YPdGa in Pnma, #62
functional: r2SCAN
average volume per atom: 19.6 Å^3/atom

Y3CuSn3 in C2/m
functional: r2SCAN
average volume per atom: 24.9 Å^3/atom

SrY₂Pt₉ in R3̄m, #166
functional: r2SCAN
average volume per atom: 18.6 Å^3/atom

Pa₂Se₄I in Ima2, #46
functional: r2SCAN+rVV10
average volume per atom: 29.4 Å^3/atom

LaYAuSi₃ in Fmmm, #69
functional: r2SCAN
average volume per atom: 21.2 Å^3/atom

LaRhIn5 in P4/mmm
functional: r2SCAN
average volume per atom: 24.2 Å^3/atom

Ti₄GeBi₂ in I4/mcm, #140
functional: r2SCAN
average volume per atom: 19.9 Å^3/atom

Mg₄Pt₅In in P4/mmm, #123
functional: r2SCAN
average volume per atom: 15.9 Å^3/atom

RbGd(SO4)2 in P2/c
functional: r2SCAN
average volume per atom: 14.8 Å^3/atom

CuS2 in C2/m
functional: r2SCAN
average volume per atom: 16.7 Å^3/atom
experimental value: CuS2 (P21): volume 15.50 Å³/atom (293 K, diffraction)

La₂Pd₃Zn₄In in P4̄m2, #115
functional: r2SCAN
average volume per atom: 20.1 Å^3/atom

HfTi₃C₂ in P3̄m1, #164
functional: r2SCAN
average volume per atom: 14.1 Å^3/atom

Ca₁₀V₆O₂₅ in P3̄, #147
functional: r2SCAN
average volume per atom: 13.7 Å^3/atom

Cs2ZrBr4F2 in C2/m
functional: r2SCAN+rVV10
average volume per atom: 30.6 Å^3/atom

Ba2BiAs2 in Cmmm
functional: r2SCAN+rVV10
average volume per atom: 31.9 Å^3/atom

AcAgO₂ in P6₃/mmc, #194
functional: r2SCAN
average volume per atom: 21.2 Å^3/atom

Li₁₂UN₆ in R3̄, #148
functional: r2SCAN
average volume per atom: 10.6 Å^3/atom

SrAcGa3 in Cmcm
functional: r2SCAN
average volume per atom: 28.1 Å^3/atom

Cs₂KLuF₆ in I4/m, #87
functional: r2SCAN
average volume per atom: 20.5 Å^3/atom

VFe₂Ni in P4/mmm, #123
functional: r2SCAN
average volume per atom: 11.6 Å^3/atom

Rb₄AgNp₃O₁₂ in Im3̄m, #229
functional: r2SCAN+U
average volume per atom: 16.0 Å^3/atom

NiPdUO₆ in P4₂nm, #102
functional: r2SCAN+U
average volume per atom: 11.8 Å^3/atom

CsC₄O₂N₂H₃S in C2/m, #12
functional: r2SCAN
average volume per atom: 14.1 Å^3/atom
experimental value: volume 13.75 Å³/atom (300 K, diffraction)

KLiSrCl4 in P21/m
functional: r2SCAN+rVV10
average volume per atom: 26.0 Å^3/atom